[PBEsol] Mg2ZnO3 (P-3m1): theoretical largest eigenvalue gap in the neighborhood of the Fermi level = 3.042 eV, theoretical energy separation between the highest filled and lowest empty states = 3.042 eV
[HSEsol] titanium(II) telluride (Pnma, no. 62), substitutional bromine impurity at the tellurium site, 1-in-16 replacement: electronic density of states near the Fermi level (within about 0.4 eV) = 0.421 states/eV per atom
[rMS-RPBEl] Heusler MnCo2Sn, substitutional gallium impurity at the tin site, 25% Ga doping: electronic density of states near the Fermi level (within about 0.4 eV) = 0.495 states/eV per atom, spin polarization near the Fermi level = 44.97 %, net magnetic moment of the simulation cell (spin only) = 19.25 Bohr magnetons, largest local magnetic moment (spin contribution) = 3.428 Bohr magnetons
[r2SCAN] Ta4Ir5Zn (P4/mmm, no. 123), neutral vacancy on the zinc sublattice, 40-site supercell: average outward displacement of the defect's nearest neighbors = -0.045 Å, largest displacement magnitude among host-lattice atoms = 0.174 Å
[BEEF-vdW] TiVO4 (Pmc21), (110) surface, 10.4 Å film: net magnetic moment μ = 0.17 Bohr magnetons per atom
[r2SCAN-L] UV2 (Fd-3m, no. 227), substitutional lutetium impurity at the uranium site, 1-in-8 replacement: electronic density of states near the Fermi level (within about 0.4 eV) = 1.774 states/eV per atom
[LDA] zirconium disilicide (C2/c, no. 15), substitutional gallium impurity at the silicon site (next to 2 Si and 6 Zr), 1-in-20 replacement: electronic density of states near the Fermi level (within about 0.4 eV) = 0.235 states/eV per atom
[HSE06] MgPb3S2Se2 (Pmm2), neutral S vacancy (next to 6 Pb), 32-atom cell, from the pure elements (remark: doubtful: it includes the strain energy of another functional's geometry): formation energy E_f = 2.04 eV
[r2SCAN] MnZnTi2O6 (R3, no. 146), substitutional aluminum impurity at the zinc site, 1-in-4 replacement: substitutional energy = -2.07 eV
[r2SCAN] beryllium peroxide (Pa-3, no. 205): E_f = -1.56 eV/atom
[r2SCAN] (001)-oriented CeRu4Sn6 surface (I-42m, no. 121), 14.6 Å thin film: mean nearest-neighbor separation = 2.616 Å, slab thickness d between the centres of the outermost atoms = 13.66 Å, smallest interatomic separation = 2.539 Å
[HSE06] Fe3Al2Si3 (P-1, no. 2): theoretical largest eigenvalue gap in the neighborhood of the Fermi level = 0.996 eV, theoretical energy separation between the highest filled and lowest empty states = 0.996 eV; vs measured: band gap = 0.18 eV (polycrystal, Arrhenius plot of resistivity)